Computed values

1. CsHgSb (space group R3m): HSE (remark: doubtful: it includes the strain energy of another functional's geometry) enthalpy of formation -0.39 eV atom⁻¹
2. W$_{5}$Mo$_{4}$ (space group C2/m): HSE enthalpy of formation 0.00 eV atom⁻¹
3. Ga$_{5}$Al$_{3}$P$_{5}$As$_{3}$ (space group P3m1): GGA-PBEsol enthalpy of formation -0.41 eV atom⁻¹
4. SrCuZn (space group P4/nmm): LDA (remark: doubtful: it includes the strain energy of another functional's geometry) enthalpy of formation -0.09 eV atom⁻¹
5. Mg$_{2}$AlIn$_{3}$O$_{8}$ (space group R$\bar{3}$m): GGA-PBEsol enthalpy of formation -2.16 eV atom⁻¹
6. HfTiMnIr (space group P4mm): GGA-PBEsol enthalpy of formation -0.62 eV atom⁻¹
7. SrMgAu$_{2}$Si$_{2}$ (space group P$\bar{3}$m1): r2SCAN+SOC enthalpy of formation -0.55 eV atom⁻¹
8. La$_{2}$CuGa (space group Pmm2): LDA (remark: doubtful: it includes the strain energy of another functional's geometry) enthalpy of formation -0.33 eV atom⁻¹
9. Ta$_{2}$Nb$_{3}$VC$_{3}$ (space group P3m1): PET-OMAD-S (machine-learned potential) enthalpy of formation -0.56 eV atom⁻¹
10. NbIrGe (space group P$\bar{6}$m2): HSE enthalpy of formation -0.70 eV atom⁻¹
11. Nb$_{2}$IrCu (space group P4/mmm): GGA-PBEsol enthalpy of formation -0.19 eV atom⁻¹
12. VNiSi (space group C2/m): SevenNet-0 (machine-learned potential) (remark: doubtful: it relaxed to a cell whose proportions differ from the given one's by over 8%) enthalpy of formation -0.49 eV atom⁻¹
13. BaCaNiSbO6 (space group F-43m): TPSS enthalpy of formation -1.90 eV atom⁻¹
14. MgCd$_{5}$S$_{4}$Te$_{2}$ (space group P1): r²SCAN enthalpy of formation -0.84 eV atom⁻¹
15. W3VC4 (space group Cmm2): PET-MAD-S 1.6 (machine-learned potential) enthalpy of formation -0.29 eV atom⁻¹
16. TiNi$_{3}$Pt (space group Cm): GGA-PBEsol enthalpy of formation -0.44 eV atom⁻¹
17. CdPbSSe (space group P-6m2): LDA enthalpy of formation -0.51 eV atom⁻¹
18. PNSe (space group P3$_{2}$): r2SCAN+D4 enthalpy of formation -0.03 eV atom⁻¹
19. La$_{2}$AuZnAg$_{2}$ (space group Cm): rMS-RPBEl (remark: doubtful: it includes the strain energy of another functional's geometry) enthalpy of formation -0.50 eV atom⁻¹
20. ZnNi$_{2}$In (space group P6$_{3}$/mmc): OFR2 enthalpy of formation -0.18 eV atom⁻¹
21. Ba$_{2}$Sr$_{2}$AsSbBr$_{2}$ (space group P2/m): GGA-PBEsol enthalpy of formation -1.58 eV atom⁻¹
22. Pb3ZnSe2Te2 (space group Amm2): r²SCAN enthalpy of formation -0.53 eV atom⁻¹
23. AgZn$_{2}$GaO$_{4}$ (space group I$\bar{4}$2m): vdW-DF-cx enthalpy of formation -1.40 eV atom⁻¹
24. YCd2BiO6 (space group R3): SevenNet-0 (machine-learned potential) enthalpy of formation -1.66 eV atom⁻¹
25. ZrTi$_{2}$Ag (space group P4/mmm): PET-OMAD-S (machine-learned potential) enthalpy of formation 0.03 eV atom⁻¹
26. Zn$_{2}$ZrO$_{4}$ (space group Fd$\bar{3}$m): r²SCAN enthalpy of formation -2.37 eV atom⁻¹
27. BiSeI (space group C2/m): r2SCAN+D4 (remark: doubtful: it includes the strain energy of another functional's geometry) enthalpy of formation -0.59 eV atom⁻¹; vs experiment: BiSeI (Pnma): formation enthalpy = -102.4 kJ/mol (powder, 298 K, EMF with an ionic-liquid electrolyte)
28. LiScPtSi (space group F-43m): SevenNet-l3i5 (machine-learned potential) enthalpy of formation -0.84 eV atom⁻¹
29. BaCaCuAl (space group R3m): SOGGA11 enthalpy of formation -0.26 eV atom⁻¹
30. Sc2GaP (space group R-3m): HSE enthalpy of formation -1.08 eV atom⁻¹
31. BaZn2GaGe (space group I-4m2): GGA-PBEsol enthalpy of formation -0.36 eV atom⁻¹
32. RbLaO$_{2}$ (space group P6$_{3}$/mmc): MACE-MPA-0 (machine-learned potential) enthalpy of formation -2.75 eV atom⁻¹